First-principles data

BeZnGe2Sb3P (#1) was studied in PET-OMat-S (machine-learned potential), where its bulk modulus B_0 equals 54 GPa.

Within MACE-MPA-0 (machine-learned potential), Ba4SbCl5 (#71) is found to have a bulk modulus B_0 of 24 GPa.

ordered Si0.5Ge0.5S2 (#88) was studied in HSE06+D3(BJ), where its bulk modulus B_0 equals 38 GPa.

Within PET-MAD-S 1.6 (machine-learned potential), Cd3Al3Sb2AsSe3 (#8) is found to have a bulk modulus B_0 of 52 GPa.

ZrV5W2 (#139) was studied in DFT (PBEsol), where its bulk modulus B_0 equals 203 GPa.

Within WC, ZrAuAl (#216) is found to have a bulk modulus B_0 of 128 GPa.

CdHg6S7 (#160) was studied in SevenNet-0 (machine-learned potential), where its bulk modulus B_0 equals 46 GPa.

Ru2Pt3 (R-3m) was studied in DFT (PBEsol), where its bulk modulus B_0 equals 305 GPa.

Within PET-OMAD-S (machine-learned potential), trigonal BaSi2 (P-3m1) (at 0.5 GPa) is found to have a bulk modulus B_0 of 54 GPa. As measured, BaSi2 (Pnma) has a bulk modulus of 27.94 GPa (powder, high-pressure X-ray diffraction).

SrCdSi (#194) was studied in PET-OMat-S (machine-learned potential), where its bulk modulus B_0 equals 40 GPa.

Within GFN1-xTB (tight binding), ordered Nb0.875Ta0.125 (#139) is found to have a bulk modulus B_0 of 113 GPa.

Ba2AgSi (#160) was studied in DFT (PBEsol), where its bulk modulus B_0 equals 15 GPa.

ordered W0.5Mo0.5Ru (#47) was studied in HSE06 hybrid DFT, where its bulk modulus B_0 equals 328 GPa.

HfZr2O6 (#8) was studied in MACE-MPA-0 (machine-learned potential), where its bulk modulus B_0 equals 140 GPa.

Within MACE-MPA-0 (machine-learned potential), SrLaZnIn (#216) is found to have a bulk modulus B_0 of 37 GPa.

Within GAM, Ca4P2ClBr (#10) is found to have a bulk modulus B_0 of 35 GPa.

Within DFT (PBEsol), Li2InAlS2Se2 (P1) is found to have a bulk modulus B_0 of 39 GPa.

MnCo4 (#87) was studied in MEAM (force field), where its bulk modulus B_0 equals 189 GPa.

Li2CdI4 (#12) was studied in LC-ωPBE, where its bulk modulus B_0 equals 16 GPa.

LiSbF6 (#225) was studied in DFT (PBEsol), where its bulk modulus B_0 equals 30 GPa.

K6B2As3P (#1) was studied in MACE-MPA-0 (machine-learned potential), where its bulk modulus B_0 equals 19 GPa.

Within HSE06 hybrid DFT, Mn3Si4 (#139) is found to have a bulk modulus B_0 of 252 GPa.

W2S5O (#12) was studied in PET-MAD-S 1.6 (machine-learned potential) (remark: doubtful: it relaxed to a cell whose proportions differ from the given one's by over 8%), where its bulk modulus B_0 equals 40 GPa.

Within AFQMC, strontiofluorite (SrF2) is found to have a bulk modulus B_0 of 74 GPa. As measured, it has a bulk modulus of 71.3 GPa.

K2TeS2 (Cmc21) was studied in DFT (PBEsol), where its bulk modulus B_0 equals 22 GPa.

Within PET-OMAD-S (machine-learned potential), CsRb3K2As2 (#156) is found to have a bulk modulus B_0 of 13 GPa.

AgCuF6 (R-3) was studied in DFT (PBEsol), where its bulk modulus B_0 equals 25 GPa.

Ta3NbTi2C6 (P3m1) was studied in DFT (PBEsol), where its bulk modulus B_0 equals 311 GPa.

TiSi3C4 (#38) was studied in DFT (PBEsol), where its bulk modulus B_0 equals 203 GPa.

Within MACE-MPA-0 (machine-learned potential), Ru3Al5 (#38) is found to have a bulk modulus B_0 of 153 GPa.

HgZn5S3Se3 (#156) was studied in PET-OMat-S+D3(BJ) (machine-learned potential), where its bulk modulus B_0 equals 65 GPa.

LaRuRhP2 (#119) was studied in SevenNet-l3i5 (machine-learned potential), where its bulk modulus B_0 equals 98 GPa.